the Mn-Fe-Pt-Pd compound MnFePtPd5 in No. 47 was studied in DFT-PBEsol (remark: doubtful), where its DOS within ~0.2 eV of EF equals 0.740 states/eV per atom and its spin polarisation near the Fermi level equals -8.91 %.
hcp Co in No. 194 (+1.6% equibiaxial strain in (0001)) was studied in DFT-PBE, where its DOS within ~0.2 eV of EF equals 0.885 states/eV per atom, its ⟨vF⟩ equals 3.296 10⁵ m/s, its spin polarisation near the Fermi level equals -64.70 %, its max. atomic spin moment ms equals 1.691 Bohr magnetons and its ⟨σ∥⟩ (tension positive) equals 6.589 GPa. Experimentally, unstrained Co (P63/mmc) has an ordered moment of 1.71 μB (powder, for Co).
Within PBEsol+SOC, the Ni-Ag-Sn compound Ni3Ag3Sn2 in No. 115 is found to have a DOS within ~0.2 eV of EF of 0.548 states/eV per atom.
Within DFT (r2SCAN), TiOsP (titanium osmium phosphide) in No. 189 (-2% equibiaxial strain in (10-10)) (remark: doubtful: the average over energy may be far from the value at the Fermi level itself, and can even change the other way) is found to have a DOS within ~0.2 eV of EF of 0.662 states/eV per atom.
Cr2GaC MAX phase in No. 194 (+3% strain applied along the [1-100] axis) was studied in DFT-PBEsol, where its DOS within ~0.2 eV of EF equals 0.896 states/eV per atom, its elastic strain energy equals 8.027 meV/atom and its uniaxial stress (tension positive) equals 7.866 GPa.
Within optB88-vdW, TiCoSi (titanium cobalt silicide) in No. 189 (-0.75% strain applied along the [0001] axis) is found to have a DOS within ~0.2 eV of EF of 0.768 states/eV per atom.
Within DFT (r2SCAN), CoVAsP in No. 156 (P = 1.5 GPa) is found to have a DOS within ~0.2 eV of EF of 0.674 states/eV per atom and a ⟨vF⟩ of 3.081 10⁵ m/s.
B11 TiAg (under uniaxial strain of +1.5% in the [100] direction, other dimensions fixed) was studied in DFT (LDA), where its DOS within ~0.2 eV of EF equals 0.434 states/eV per atom, its ⟨vF⟩ equals 4.237 10⁵ m/s, its elastic strain energy equals 2.427 meV/atom and its uniaxial stress (tension positive) equals 3.019 GPa.
Ti4CN3 in No. 65 (-1% equibiaxial strain in (001)) was studied in r2SCAN+rVV10, where its DOS within ~0.2 eV of EF equals 0.353 states/eV per atom.
the Hf-Mn-Ni compound Hf2MnNi in No. 123 was studied in AM05, where its DOS within ~0.2 eV of EF equals 0.735 states/eV per atom and its ⟨vF⟩ equals 3.521 10⁵ m/s.
Within DFT-PBEsol, the Ag-Cu-Sn compound AgCu2Sn in No. 38 (+2% equibiaxial strain in (100)) is found to have a DOS within ~0.2 eV of EF of 0.260 states/eV per atom, an elastic strain energy of 4.479 meV/atom and a ⟨σ∥⟩ (tension positive) of 2.285 GPa.
Within DFT-PBE, the Ti-V compound Ti2V in No. 187 is found to have a DOS within ~0.2 eV of EF of 1.408 states/eV per atom and a ⟨vF⟩ of 2.147 10⁵ m/s.
Within DFT (r2SCAN), face-centered cubic Ta is found to have a DOS within ~0.2 eV of EF of 1.100 states/eV per atom and a ⟨vF⟩ of 5.862 10⁵ m/s.
Within vdW-DF-cx, C40 VSi2 is found to have a DOS within ~0.2 eV of EF of 0.580 states/eV per atom and a structural energy difference relative to the P6422 form of 0.00 meV/atom.
Within SCAN, Ba2NbPbO6 (barium niobium lead oxide) in No. 123 is found to have a DOS within ~0.2 eV of EF of 0.084 states/eV per atom.
Within DFT-PBEsol, a sheet of PtMoSe4 is found to have a DOS within ~0.2 eV of EF of 0.766 states/eV per atom.
HfNbN2 in I41/amd (on the lattice of TiNbN2) was studied in DFT (LDA), where its DOS within ~0.2 eV of EF equals 0.385 states/eV per atom.
In3B2P3Sb2 in No. 160 (P = 4 GPa) was studied in revPBE, where its DOS within ~0.2 eV of EF equals 0.254 states/eV per atom.
Within PW91, TaNbC2 (tantalum niobium carbide) in No. 187 is found to have a DOS within ~0.2 eV of EF of 0.839 states/eV per atom and a ⟨vF⟩ of 3.279 10⁵ m/s.
BiRuO3 (bismuth ruthenium oxide) in No. 161 was studied in DFT (r2SCAN), where its DOS within ~0.2 eV of EF equals 0.603 states/eV per atom.
Within DFT-PBE, the Co-Cu compound Co3Cu2 in No. 156 (-2% equibiaxial strain in (0001)) is found to have a DOS within ~0.2 eV of EF of 0.805 states/eV per atom, a spin polarisation near the Fermi level of -59.16 %, a max. atomic spin moment ms of 1.614 Bohr magnetons and a ⟨σ∥⟩ (tension positive) of -8.905 GPa.
CaIrO3 in Cmcm (at 12 GPa) was studied in DFT-PBE (remark: doubtful), where its DOS within ~0.2 eV of EF equals 0.587 states/eV per atom and its max. atomic spin moment ms equals 0.276 Bohr magnetons.
Within DFT-PBEsol, MnNiP in P-62m is found to have a DOS within ~0.2 eV of EF of 0.611 states/eV per atom, a spin polarisation near the Fermi level of -64.48 % and a max. atomic spin moment ms of 2.263 Bohr magnetons.
Within DFT (LDA), GeV2C2Sn in No. 156 is found to have a DOS within ~0.2 eV of EF of 0.904 states/eV per atom.